According to mBJ, ZnCSe3 (R-3c) has an average electron effective mass of 0.38 m_0.

According to SCAN, CaC2 (I4/mmm) has an average electron effective mass of 0.45 m_0.

At the PBE level, Al4Sb3As (R3m, no. 160) shows an average electron effective mass of 0.09 m_0.

According to PBEsol, boron subphosphide (R-3m, no. 166) (biaxial ε∥ = +2.4%, (0001) plane) has an average electron effective mass of 0.37 m_0.

At the PBE+D3(BJ) level, zinc-blende indium(III) phosphide (F-43m, no. 216) (uniaxial strain ∥ [111]: -1.2%) shows an average electron effective mass of 0.05 m_0. Experimentally, unstrained InP (F-43m) has an electron mass of 0.077 m_e (conductivity).

According to LAK, ceria (CeO2) (Fm-3m) (-1% uniaxial strain along [111]) (remark: doubtful) has an average electron effective mass of 3.52 m_0.

At the revPBE level, zinc-blende BP (F-43m) (+2.25% shear strain between [110] and [001]) (remark: doubtful) shows an average electron effective mass of 0.32 m_0. In experiments on unstrained BP (zincblende, F-43m), the electron mass is 0.67 m_e (300 K).

According to PBE+D4, B1 calcium sulphide (uniaxial strain ∥ [001]: +2%) (remark: doubtful) has an average electron effective mass of 0.42 m_0.

At the LAK level, GaYN2 (P-4m2, no. 115) shows an average electron effective mass of 0.24 m_0.

According to LDA, BN (F-43m) (+2% biaxial strain in the (111) plane, other dimensions held) has an average electron effective mass of 0.39 m_0.

According to WC, Sc2GaN3 (Immm, no. 71) has an average electron effective mass of 0.37 m_0.

At the PBE+D3 level, MgZnSe2 (Cm) shows an average electron effective mass of 0.15 m_0.

According to PBEsol, CaMg2Bi2 (P-3m1, no. 164) has an average electron effective mass of 0.04 m_0.

According to PBEsol+D3, CaAlSiH (P3m1, no. 156) (biaxial ε∥ = -2%, (0001) plane) (remark: doubtful: the gap is so narrow that the bands may be inverted) has an average electron effective mass of 0.38 m_0.

At the r2SCAN level, Ruddlesden-Popper Ba2SnO4 (I4/mmm) shows an average electron effective mass of 0.40 m_0.

At the AM05 level, rutile SnO2 (P42/mnm) shows an average electron effective mass of 0.14 m_0. When it is measured, the electron mass is 0.3 m_e (density-of-states).

According to PBE+D3, 2H-SnS2 (P-3m1) has an average electron effective mass of 0.37 m_0.

According to PBE+SOC, YScGaN3 (P3m1) has an average electron effective mass of 0.36 m_0.

At the GLLB-SC level, rock-salt calcia (uniaxial strain ∥ [111]: +0.8%) shows an average electron effective mass of 0.63 m_0. Measurements on unstrained CaO (phase not stated) find an electron mass of 0.68 m_e (700 to 800 K, polaron, Hall mobility).

At the r2SCAN level, ScInN2 (P4/mmm) shows an average electron effective mass of 0.13 m_0.

At the revPBE+D3 level, 3C-carborundum (F-43m, no. 216) (biaxial ε∥ = +1%, (110) plane) (remark: doubtful) shows an average electron effective mass of 0.30 m_0. Experimentally, unstrained SiC (zincblende, F-43m) has an electron mass of 0.31 m_e.

At the GFN1-xTB (tight binding) level, B4PN3 (P-43m, no. 215) (remark: doubtful) shows an average electron effective mass of 0.52 m_0.

At the PBEsol level, wurtzite aluminium nitride (P6_3mc, no. 186) (under 3 GPa) shows an average electron effective mass of 0.30 m_0.

At the PBEsol level, dicopper oxide (Pn-3m, no. 224) (under 4 GPa) shows an average electron effective mass of 0.95 m_0. As measured, Cu2O (cuprite, Pn-3m) at ambient pressure has an electron mass of 1 m_e (single crystal, 1.2 K, magneto-absorption up to 32 T with exciton level fit).

At the PBE level, zinc-blende ZnS shows an average electron effective mass of 0.18 m_0. As measured, it has an electron mass of 0.34 m_e (cubic).

According to PBE, cubic cadmium(II) telluride (uniaxial strain ∥ [111]: -2%) has an average electron effective mass of 0.06 m_0. As measured, unstrained CdTe (zincblende, F-43m) has an electron mass of 0.096 m_e (298 K).

At the PBEsol level, B2NP (P3m1, no. 156) ((0001) plane strained biaxially by +1.5%, remaining dimensions unchanged) shows an average electron effective mass of 0.41 m_0.

At the PBEsol level, SiGe3O8 (Immm, no. 71) shows an average electron effective mass of 0.28 m_0.

At the PBEsol level, zinc-blende gallium(III) phosphide (F-43m, no. 216) (biaxial ε∥ = -0.5%, (001) plane) shows an average electron effective mass of 0.31 m_0. Measurements on unstrained GaP (zincblende, F-43m) find an electron mass of 0.35 m_e.

According to LDA, NaCl-type strontium monotelluride (biaxial ε∥ = +1.2%, (110) plane) (remark: doubtful) has an average electron effective mass of 0.29 m_0.

According to PBEsol, B1 sodium fluoride (uniaxial strain ∥ [110]: -2%) has an average electron effective mass of 0.56 m_0.

According to PBE, Li4H3Cl (Pm-3m) has an average electron effective mass of 0.54 m_0.